Computed values

* Pm-3m LaSn3(110) on I4mm Pb2ZrTiO6(100) [perovskite (110)]: r2SCAN+rVV10 with HSE06 band edges (remark: this method failed a lab check: a barrier's change between two metals on one substrate) barrier height Φ_Bn 0.38 eV, barrier height Φ_Bp 2.73 eV
* CaY2Co (space group P4/mmm): r2SCAN with spin–orbit coupling Y orbital moment for magnetization along the c axis -0.007 μB, orbital moment μ_L of Y for spins parallel to the a axis -0.007 μB
* NiPtAu (space group I4mm, no. 107), gold-197 Mössbauer spectra: DFT (r2SCAN) Au Mössbauer ΔE_Q 0.11 mm/s, principal EFG component V_zz at the Au site 0.99 ×10²¹ V/m², EFG asymmetry (Au) 0.00
* orthorhombic GeSe(001) covered by cubic PbSe(110): r2SCAN+rVV10 with HSE06 band edges (remark: this method missed its lab check) valence-band edge of the film above that of the substrate -0.11 eV, conduction-band edge of the film above that of the substrate -1.28 eV
* LiCa2C3H (space group P4/mbm), C vacancy, site 2d at 0 0.5 0: DD-RSH-CAM (+/2+) defect level above the top of the valence band 1.15 eV, (+/2+) defect level below the bottom of the conduction band 1.18 eV, (0/+) defect level above the top of the valence band 1.36 eV, (0/+) defect level below the bottom of the conduction band 0.97 eV, (-/0) defect level above the top of the valence band 1.80 eV, (-/0) defect level below the bottom of the conduction band 0.53 eV
* CrNb₄S₈ (space group P6₃/mmc, no. 194), neutral vacant Nb site (VNb), site 2b at 0 0 0.25, Nb-rich: DFT (r2SCAN) (remark: ends as Cr on Nb's site beside a vacancy of Cr) formation enthalpy 4.19 eV
* Zn₂SnSiAs₄ (space group I4̄, no. 82): DFT (r2SCAN) polaron-renormalized hole effective mass 0.37 m_0
* tetragonal Pb₂ZrTiO₆(100) [perovskite (110)] covered by monoclinic XeF₄(102̄): r2SCAN+rVV10 with HSE06 band edges valence-band edge of the film above that of the substrate -1.84 eV, conduction-band edge of the film above that of the substrate -0.32 eV
* MnRhSbO₆ (space group C2/c, no. 15): r2SCAN+U orbital-resolved DOS at E_F for Mn 3d (eV⁻¹ per Mn atom) 0.20, orbital-resolved DOS at E_F for Rh 4d (eV⁻¹ per Rh atom) 1.26, orbital-resolved DOS at E_F for Sb 5s (eV⁻¹ per Sb atom) 0.015, orbital-resolved DOS at E_F for Sb 5p (eV⁻¹ per Sb atom) 0.021, orbital-resolved DOS at E_F for O 2p (eV⁻¹ per O atom) 0.23
* baghdadite (Ca₃ZrSi₂O₉), Nb-for-Zr substitution (NbZr): r2SCAN with HSE06 band edges zero-phonon line energy E_ZPL for capture of a hole by the defect with charge 0 4.14 eV, lattice relaxation energy for hole capture by the 0 charge state 1.27 eV, mean energy of the phonons coupled to hole capture by a centre of charge 0 73 meV, lower-bound estimate of the Huang–Rhys parameter S for hole trapping in charge state 0 17.3, classical hole capture barrier (q = 0) 1.62 eV, vertical emission energy for radiative hole capture by the 0 state 2.87 eV
* BaAu₄As₃ (space group P4/mmm, no. 123): DFT (r2SCAN) magnitude of C_Q(Au) 80.3 MHz, Au NQR frequency ν_NQR (highest line) 42.3 MHz
* Mn₃Cr₃Se₈ (space group R3̄m, no. 166): r2SCAN with spin–orbit coupling Cr orbital moment for magnetization along the c axis -0.002 μB, orbital moment μ_L of Cr for spins parallel to the a axis -0.003 μB
* barium zinc niobate (Ba₃ZnNb₂O₉) (space group P3̄m1, no. 164), Co-for-Zn substitution (CoZn), in the growth that favours it most: r2SCAN with HSE06 band edges (remark: further charges may be stable) formation energy (E_F = E_g/2) 0.00 eV
* Sc₂Mn₃Ni (space group P6₃/mmc, no. 194): r2SCAN with spin–orbit coupling orbital magnetic moment of scandium with spins along the b axis -0.002 μB, orbital magnetic moment of manganese with spins along the b axis 0.012 μB, orbital magnetic moment of scandium with spins along [210] -0.002 μB, orbital magnetic moment of manganese with spins along [210] 0.013 μB, orbital magnetic moment of nickel with spins along [210] 0.020 μB
* RuPtGaAl (space group Pmmm, no. 47): DFT (r2SCAN) EFG asymmetry (Ru) 0.08, principal EFG component V_zz at the Pt site 19.3 ×10²¹ V/m², EFG asymmetry (Pt) 0.28
* AuPuI6 (space group P-1): r2SCAN+rVV10 shifted to the HSE06 gap α_direct at λ = 589 nm 18 per μm
* Ag₃Au₂Zn₄ (space group C2/m, no. 12), gold-197 Mössbauer spectra: DFT (r2SCAN) Au Mössbauer ΔE_Q -0.18 mm/s
* Sc₂MnIr₅B₂ (space group P4/mbm, no. 127): DFT (r2SCAN) principal EFG component V_zz at the B site 0.29 ×10²¹ V/m², EFG asymmetry (B) 0.30
* Ta3AlC2 (space group P63/mmc): HSE06 with spin–orbit coupling intrinsic c-axis conductivity normalised by the relaxation time τ at 300 K 22 ×10¹⁸ per Ω m s, intrinsic c-axis conductivity normalised by the relaxation time τ at 600 K 29 ×10¹⁸ per Ω m s, intrinsic c-axis conductivity normalised by the relaxation time τ at 900 K 38 ×10¹⁸ per Ω m s
* chalcopyrite BeGeAs₂, vacant As site (VAs): hybrid DFT (HSE06) (0/+) defect level above the top of the valence band 0.16 eV, (0/+) defect level below the bottom of the conduction band 1.13 eV, (-/0) defect level above the top of the valence band 0.60 eV, (-/0) defect level below the bottom of the conduction band 0.70 eV
* V₆GaAl₅ (space group Immm, no. 71): DFT (r2SCAN) E_hull 35 meV atom⁻¹
* FeCo₄Ga (space group C2/m, no. 12): r2SCAN with spin–orbit coupling magneto-crystalline anisotropy energy density K_MCA 1.04 MJ/m³, magnetocrystalline anisotropy energy 0.089 meV per magnetic atom, magnetocrystalline anisotropy field μ₀H_A 1.6 T, magnetic hardness parameter 0.69, upper bound on (BH)_max 552 kJ/m³
* hexagonal GST-147 (space group P3̄m1, no. 164): r2SCAN with spin–orbit coupling (remark: The undoped crystal's own electrons and holes change the coefficient by 10 μV/K or more up to 10¹⁸ per cm³ at 300 K, up to 10¹⁹ at 600 K and up to 10²⁰ at 900 K, and the second set's often at heavier doping and lower temperature too. Those values hang on the gap, and on giving electrons and holes the same relaxation time. r2SCAN usually makes a gap too narrow. HSE06 gives these bands a gap of 0.10 eV) intrinsic σ/τ along the a axis at 900 K 5.3 ×10¹⁸ per Ω m s, intrinsic c-axis conductivity normalised by the relaxation time τ at 600 K 0.40 ×10¹⁸ per Ω m s
* U₃TiSb₅ (space group P6₃/mcm, no. 193): r2SCAN+rVV10 orbital-resolved DOS at E_F for U 6d (eV⁻¹ per U atom) 0.23, orbital-resolved DOS at E_F for U 5f (eV⁻¹ per U atom) 0.99, orbital-resolved DOS at E_F for Ti 3d (eV⁻¹ per Ti atom) 0.91, orbital-resolved DOS at E_F for Sb 5s (eV⁻¹ per Sb atom) 0.015, orbital-resolved DOS at E_F for Sb 5p (eV⁻¹ per Sb atom) 0.22
* MgZn₂N₂ (space group P3̄m1, no. 164), Fe-for-Mg substitution (FeMg), in equilibrium with the phases into which the crystal would decompose: r2SCAN with HSE06 band edges (remark: further charges may be stable) formation energy at the VBM for charge state +1 0.20 eV
* Ca₅Si₂Bi₂ (space group Cmce, no. 64): r2SCAN+rVV10 plasma frequency 0.76 eV, rms band velocity at the Fermi level 1.15 ×10⁵ m/s, figure of merit ρ_0λ 115 ×10⁻¹⁶ Ω m², lowest plasma frequency ω_p 0.55 eV, maximum plasma frequency 0.86 eV, ρλ product along the best axis 88.9 ×10⁻¹⁶ Ω m²
* CoAuAl₂ (space group P4/mmm, no. 123): DFT (r2SCAN) magnitude of C_Q(Au) 159 MHz, Au NQR frequency ν_NQR (highest line) 79.7 MHz
* gadolinium pyrosilicate (Gd₂Si₂O₇) (space group C2/m, no. 12): r2SCAN with spin–orbit coupling magneto-crystalline anisotropy energy density K_MCA 0.48 MJ/m³, magnetocrystalline anisotropy energy 0.22 meV per magnetic atom
* CaMgAu (space group I4/mmm), 197Au Mössbauer spectrum: DFT (r2SCAN) Au Mössbauer ΔE_Q -0.50 mm/s, principal EFG component V_zz at the Au site -4.74 ×10²¹ V/m², EFG asymmetry (Au) 0.00
* antimony selenoiodide (SbSeI) (space group Pnma, no. 62): revTPSS unit cell dimension a 8.763 Å, lattice constant b 4.124 Å, lattice parameter c 10.671 Å [measured: a = 8.708, b = 4.131, c = 10.422 Å (on the paper's own axes)]
* Y₃Pt₂Au (space group Cmmm, no. 65): DFT (r2SCAN) principal EFG component V_zz at the Au site -3.50 ×10²¹ V/m², EFG asymmetry (Au) 0.77, magnitude of C_Q(Au) 46.3 MHz, Au NQR frequency ν_NQR (highest line) 25.3 MHz
* bixbyite indium oxide (space group Ia3̄, no. 206), F-for-O substitution (FO): r2SCAN with HSE06 band edges (remark: further charges may be stable; Its formation energy is below zero at every Fermi level, so either the crystal takes up this defect in bulk, or a competing phase that would limit it isn't listed) (0/+) defect level above the top of the valence band 2.57 eV